Calculated properties

| compound | symmetry | case | experiment | theory | calculated lowest direct bandgap [eV] |
|---|---|---|---|---|---|
| B1 AgCl | - | (001) slab, film thickness 16.8 Å | bulk AgCl (Fm-3m): smallest direct gap = 5.15 eV | PBE | 2.231 |
| anatase-type ZrO₂ | - | - | ZrO2 (monoclinic, P21/c): smallest direct gap = 5.3 eV (electron energy loss spectroscopy) | HSE06@PBE | 6.212 |
| SnSSe | C2/m | 2D sheet, 3L | - | HSE06@PBE | 1.496 |
| AlB₂P₃ | Cmc2₁ | (110) slab, film thickness 10.3 Å | - | PBE0@PBE | 3.019 |
| ZrSiO4 | I-4m2 | (100) surface, 5.6 Å film | - | HSE06@PBE | 5.206 |
| β-Si3N4 | P63/m | (0001) surface, 7.3 Å film | bulk Si3N4 (c (cubic), Fd-3m): band gap = 4.8 eV | PBEsol | 1.873 |
| HfTiO4 | P21/m | (010) surface, 7.3 Å film | - | PBE | 3.510 |
| TiS₂ | I4̄2d | - | - | PBE | 1.777 |